Calculated properties

formula  symmetry  case  method  result  expt.
rhombohedral CaPdZnGa intermetallic  R3m, no. 160  -  r2SCAN meta-GGA  cell length a 4.350 angstrom; c-axis length 15.19 angstrom; crystallographic density D<sub>x</sub> 5.635 g/cm3; avg. NN distance r<sub>NN</sub> 2.652 angstrom; minimum distance between any two atoms 2.515 angstrom  -
Y5Ge2O12  C2/m  Se substituting for O (site 3 of 4), 1 in 24  DFT (PBEsol)  cell length a 12.33 angstrom; b lattice parameter 5.732 angstrom; c-axis length 7.231 angstrom; ΔV/V (per-atom volumes) 2.723 %  -
orthorhombic In<sub>2</sub>GaPBi<sub>2</sub>  F222, no. 22  -  r2SCAN meta-GGA  cell length a 6.312 angstrom; b lattice parameter 6.314 angstrom; c-axis length 19.13 angstrom; crystallographic density D<sub>x</sub> 6.519 g/cm3; avg. NN distance r<sub>NN</sub> 2.682 angstrom; average distance from Ga to its 4 nearest neighbors 2.735 angstrom  -
tetragonal Sc<sub>4</sub>Zn intermetallic  I4/mmm, no. 139  cadmium-for-zinc substitution, 1 in 5  r2SCAN meta-GGA  cell length a 3.288 angstrom; c-axis length 21.15 angstrom; average distance from the dopant site to its 8 nearest neighbors 2.970 angstrom; ΔV/V (per-atom volumes) 1.157 %  -
orthorhombic silver indium disulfide  -  -  HSE06 hybrid DFT  cell length a 7.072 angstrom; b lattice parameter 8.333 angstrom; c-axis length 6.750 angstrom; crystallographic density D<sub>x</sub> 4.789 g/cm3; avg. NN distance r<sub>NN</sub> 2.496 angstrom; minimum distance between any two atoms 2.467 angstrom  a = 6.997, b = 8.273, c = 6.694 Å (diffraction, on the paper's own axes); AgInS2 (chalcopyrite, I-42d): density = 4.97 g/cm³
orthorhombic copper sesquioxide  Cmmm, no. 65  -  r2SCAN meta-GGA  cell length a 7.306 angstrom; b lattice parameter 9.437 angstrom; c-axis length 2.866 angstrom  -
hexagonal AuCu<sub>6</sub>Sn<sub>5</sub> intermetallic  P-6m2, no. 187  platinum-for-copper substitution (site 1 of 3), 1 in 18  r2SCAN meta-GGA  cell length a 4.086 angstrom; c-axis length 15.22 angstrom; average distance from the dopant site to its 8 nearest neighbors 2.699 angstrom; ΔV/V (per-atom volumes) 0.700 %  -
LuIr3B2  P6/mmm  Sc substituting for Lu, 1 in 6  r2SCAN meta-GGA  cell length a 5.420 angstrom; c-axis length 3.093 angstrom; average distance from the dopant site to its 20 nearest neighbors 3.110 angstrom; ΔV/V (per-atom volumes) -0.372 %  -